DFT (r2SCAN) gives GaAg<sub>2</sub>CuLa<sub>4</sub> in R-3m a calculated electronic band gap of 0.00 eV.
mBJ predicts that Cd2ZnSSe2 in Cmc21 (+2.4% uniaxial strain along [100], other dimensions held) has a calculated electronic band gap of 2.34 eV.
BLYP predicts that Zr2TaSb in P4/mmm has a DOS within ~0.2 eV of E<sub>F</sub> of 0.590 states/eV per atom and a Fermi-surface average of v<sub>F</sub> of 4.096 10⁵ m/s.
DFT-PBEsol predicts that VSr<sub>2</sub>O<sub>3</sub> in C2/m has a net magnetic moment μ of 0.00 μ_B/atom.
DFT (r2SCAN) gives Ti2InGa in P4/mmm a Debye temperature Θ<sub>D</sub> from the average sound velocity of 407.1 K.
DFT (r2SCAN) gives Ga2SeSTe in Cc (shear strain of +3% between the [010] and [001] directions) a harmonic mean of the directional hole effective masses of 0.540 mₑ, a median energy of optical transitions of 5.379 eV, an energy relative to the unstrained structure of 1.861 meV per atom and a shear stress of 0.698 GPa.
PET-OMat-S+D3(BJ) (machine-learned potential) predicts that C<sub>3</sub>H<sub>12</sub>AlN in R3m (+3.6% (11-20) biaxial strain) has an average volume per atom of 9.8 Å³ per atom.
In the lab, CdSiO3 (P21/c) shows a band gap of 5.1 eV (powder, 10 K, synchrotron UV-VUV luminescence excitation edge). TPSSh predicts that CdSiO<sub>3</sub> (cadmium metasilicate) in R-3 has a calculated electronic band gap of 3.47 eV.
DFT (LDA) predicts that NbTa<sub>2</sub>ZrHfC<sub>5</sub> in Imm2 ((001) biaxial strain, ε<sub>∥</sub> = +3%, ε<sub>⊥</sub> = 0) has a DOS within ~0.2 eV of E<sub>F</sub> of 0.332 states/eV per atom.
DFT-PBEsol predicts that Co5Al4Si in P4/mmm (remark: without LO-TO splitting) has a highest optical phonon frequency at Γ of 413 cm^-1.
MACE-MPA-0 (machine-learned potential) gives Zn2Hg2SeTe3 in P3m1 an average volume per atom of 31.8 Å³ per atom.
DFT (r2SCAN) predicts that WRhNi2 in I4/mmm (-1% biaxial strain in the (100) plane) (remark: doubtful: the average over energy may be far from the value at the Fermi level itself, and can even change the other way) has a DOS within ~0.2 eV of E<sub>F</sub> of 0.664 states/eV per atom.